Simulation summary

Cl2 Li1 Mg2 N1 (P3̄m1)
functional: r2SCAN
density: 2.68 g/cm³
energy above competing phases: 30 meV/atom
cohesive energy: 3.65 eV/atom

Ag1 Ca1 Sb1 (Pnma)
functional: r2SCAN
density: 5.98 g/cm³
energy above competing phases: 7 meV/atom
cohesive energy: 3.30 eV/atom

barium borate (Pbcn)
functional: r2SCAN
calculated band gap: 5.3 eV
observed: BaB2O4 (β, R3c): band gap = 6.24 eV (single crystal, 298 K, indirect, optical absorption edge)

BaCoSi2O6 (I4/mmm)
functional: r²SCAN+rVV10
density: 4.28 g/cm³
cohesive energy: 6.14 eV/atom

B1 Ir1 Mg1 (P6₂22)
functional: PBEsol
density: 10.05 g/cm³
states at Fermi level: 0.27 per eV per atom

Ag2 Bi1 S4 Y1 (R3̄m)
functional: HSE06
calculated band gap: 1.4 eV

silicon dioxide (R3̄)
functional: r2SCAN
volume: 18 Å³/atom
observed: SiO2 (P3221): volume = 13.03 Å³/atom (diffraction)

Ge4 Ho3 Pd4 (Immm)
functional: PBE
volume: 19 Å³/atom
observed: volume = 17.97 Å³/atom (diffraction)

Sr(N3)Br (P21/m)
functional: HSE06
calculated least direct gap: 5.29 eV
density: 3.76 g/cm³
energy above competing phases: 85 meV/atom

Ge4As2Te7 (R-3m)
functional: r²SCAN+rVV10
formation energy: 0.0 eV/atom

chromium(III) oxide chloride (Pmmn)
functional: r²SCAN with spin-orbit coupling in second variation
orbital moment of the most magnetic atom in r2SCAN: -0.022 μB

RbZn3ScS5 (R3m)
functional: HSEsol
calculated band gap: 2.7 eV

Ba4 K1 O1 Sb3 (I4/mcm)
functional: PBE
net magnetic moment: 0.0 μB/atom

Br1 Cl6 Ga2 Li1 (C2)
functional: r²SCAN+rVV10
formation energy: -1.5 eV/atom

Cr2O3 (Pbcn)
functional: r²SCAN+U
largest atomic moment: 2.38 μB
magnetisation: 0.00 T
lead of parallel spins over the best other order: -19 meV per magnetic atom
observed: Cr2O3 (R-3c): ordered moment = 2.48 μB (for Cr, by spherical neutron polarimetry)

Be1 Eu1 Ge1 (P6₃/mmc)
functional: r2SCAN
largest atomic moment: 6.75 μB
magnetisation: 1.35 T
size of the spin polarisation at Fermi level: 93 %
lead of parallel spins over the best other order: 33 meV per magnetic atom